Computed values

GGA-PBE gives a Fe substitutional on Al (Fe_Al) in AlPt₃ (space group Pm3̄m) (substituted fraction x = 1/8) a cell length a of 3.916 Å, a ⟨d⟩ from the doped site to its 12 NNs of 2.762 Å and a change in cell volume per atom of -0.061 %.

r²SCAN gives a (100)-oriented ordered In₀.₈Ga₀.₂As surface (space group Imm2) (thickness t = 8.6 Å) an electron affinity (EA) of 4.03 eV.

PET-MAD-S 1.6 (machine-learned potential) predicts that the neutral N vacancy (V_N) (next to 3 Cu) in Ga₂CuSiN₄ (space group P6̄m2) (32-atom cell, chemical potentials of the pure elements) has an E_f of -1.04 eV.

GGA-PBE predicts that SnCu₂Ag (space group P2₁/m) has a minimum distance between any two atoms of 2.622 Å.

GGA-PBEsol gives a Rh substitutional on Ir (Rh_Ir) in IrTiO₄ (space group Cmmm) (substituted fraction x = 1/4) a cell length a of 6.415 Å, a lattice parameter b of 6.453 Å, a c lattice constant of 3.051 Å, a ⟨d⟩ from the doped site to its 6 NNs of 1.976 Å and a change in cell volume per atom of -0.475 %.

PET-MAD-S 1.6 (machine-learned potential) predicts that the neutral F interstitial (Fᵢ) in BeCd₃S₂Se₂ (space group Cmm2) (32-atom cell, chemical potentials of the pure elements) has an E_f of -2.74 eV.

GGA-PBE gives β-Zn₂BaAs₂ (space group I4/mmm) (remark: doubtful) a DOS within ~0.2 eV of EF of 0.038 states/eV per atom.

RPBE gives a (001) film of WSi2 (about 12 Å thick, with Ge for the outermost Si) a calculated E_gap of 0.00 eV.

GGA-PBEsol gives Al3InGa2P2Sb4 (space group C2) a volume of 26.6 Å3/atom.

r²SCAN gives the (001) surface of NiFe (space group Pmma) (8.6 Å film) a magnetic moment of 1.87 μB per atom.

GGA-PBEsol predicts that In₂Ni (space group I4/mcm) has a cell length a of 6.355 Å and a c lattice constant of 5.369 Å.

GGA-PBE predicts that Hf₂LaKO₆ (space group Fm3̄m) has a volume of 14.1 Å3/atom.

HSE06@PBE gives a neutral W antisite on the Mo site (W_Mo) (site 1 of 2) in ordered W₀.₂₅Mo₀.₇₅S₁.₅Se₀.₅ (space group P6̄m2) (supercell of 36 atoms) a calculated maximum gap around the Fermi energy of 1.269 eV and a calculated highest occupied to lowest unoccupied eigenvalue gap of 1.269 eV.

r²SCAN predicts that CrMgPBr (space group Pmm2) has a magnetic moment of 1.00 μB per atom.

r²SCAN gives Al substituting for Si (next to 2 Si, 3 Ti and 4 Zr) in ZrTiSi2 (space group P21/m) (6.25% Al) a cell length a of 5.187 Å, a lattice parameter b of 3.720 Å, a c lattice constant of 6.810 Å, a ⟨d⟩ from the doped site to its 9 NNs of 2.692 Å and a change in cell volume per atom of 0.800 %.

HSE03 gives a (110)-oriented Si₂CGe surface (space group I4̄2d) (thickness t = 3.5 Å) an ionisation energy of 5.21 eV.

PBE0@PBE predicts that a sheet of Zr₂HfSe₆ (space group P3̄1m) (2-layer stack) has an electron affinity (EA) of 4.47 eV.

GGA-PBE gives an As substitutional on Ge (As_Ge) in GeCSi₆ (space group R3) (substituted fraction x = 1/4) a cell length a of 8.935 Å, a c lattice constant of 5.577 Å, a ⟨d⟩ from the doped site to its 4 NNs of 2.301 Å and a change in cell volume per atom of 0.146 %.

GGA-PBE gives a (101̄0)-oriented Os₂Hf surface (space group P6₃/mmc) (thickness t = 9.0 Å) a DOS within ~0.2 eV of EF of 1.138 states/eV per atom.

GGA-PBE predicts that a (110)-oriented ordered MnGa₀.₅Al₀.₅ surface (space group Pmmm) (thickness t = 8.7 Å) (remark: doubtful) has a spin polarization around the Fermi energy of -46.30 %.

In experiments on TiSi2 (Fddd), the formation enthalpy is -170 kJ/mol (give or take 0.029, by high-temperature calorimetry). DFT-LDA gives C49 TiSi₂ a formation energy per atom of -0.64 eV atom⁻¹.

r²SCAN predicts that a Ge substitutional on As (Ge_As) (next to 1 Ga and 3 In) in ordered In₀.₅Ga₀.₅P₀.₂₅As₀.₇₅ (space group R3m) (16.7% Ge doping) (remark: doubtful) has a total magnetization of the cell of 0.307 μ_B and a maximum local spin moment of 0.111 μ_B.

GGA-PBE gives a (010)-oriented ordered Hf₀.₅Ti₀.₅Si surface (space group P2₁/m) (thickness t = 3.7 Å) a DOS within ~0.2 eV of EF of 0.728 states/eV per atom.

In experiments on TiO2 (phase not stated), the formation enthalpy is -944 kJ/mol (298 K). r²SCAN predicts that TiO2 (space group P3221) has a formation energy per atom of -3.22 eV atom⁻¹.

GGA-PBE predicts that a (110) film of AlSb (about 9 Å thick) has a calculated lowest direct band-gap energy E_dir of 1.312 eV.

WC gives NiPdFe₂ (space group P4/mmm) a DOS within ~0.4 eV of EF of 0.754 states/eV per atom, a spin polarization around the Fermi energy of -38.83 % and a maximum local spin moment of 2.717 μ_B.

PBE+D3 predicts that Rb₄HCl₃ (space group P4/mmm) has a directionally averaged hole effective mass (harmonic mean) of 1.931 m₀.

SevenNet-0 (machine-learned potential) gives Al₄CuIr (space group I422) (remark: without LO-TO splitting) an ω_max(Γ) of 304 cm-1.

GGA-PBE gives a (110)-oriented VScGe₄ surface (space group F222) (thickness t = 8.8 Å) a specific surface energy of 1.11 J/m2.

rev-vdW-DF2 gives a sheet of Al8Te2Se3S3 (space group Cm) (2 layers) a calculated lowest direct band-gap energy E_dir of 1.237 eV.

GGA-PBE gives a K substitutional on Sr (K_Sr) in Pd₂SrPAs (space group P4mm) (25% K doping) a cell length a of 4.292 Å, a c lattice constant of 5.312 Å, a ⟨d⟩ from the doped site to its 16 NNs of 3.368 Å and a change in cell volume per atom of -0.020 %.

PBE+D3(BJ) predicts that Li2BiSbO6 (space group R3) has an electron effective mass of 0.47 m₀.